r2SCAN+rVV10 run on GaYBr in P-3m1, no. 164 finished: formation energy = -1.4 eV atom⁻¹
DFT (r2SCAN) run on B2 AuSc finished: formation energy = -0.9 eV atom⁻¹; vs measured: formation enthalpy = -152 kJ/mol
r2SCAN+rVV10 run on Ce2AsSe in P4/mmm, no. 123 finished: formation energy = -2.0 eV atom⁻¹
hybrid DFT (HSE06) run on CuCa15S16 in I4/mmm, no. 139 finished: formation energy = -2.1 eV atom⁻¹
DFT (r2SCAN) run on FeSi31 in I-43m, no. 217 finished: formation energy = 0.1 eV atom⁻¹
DFT (r2SCAN) run on AlIr2Y2 in Immm, no. 71 finished: formation energy = -1.0 eV atom⁻¹
r2SCAN+rVV10 run on Ba2CuO2I in R-3m finished: formation energy = -2.2 eV atom⁻¹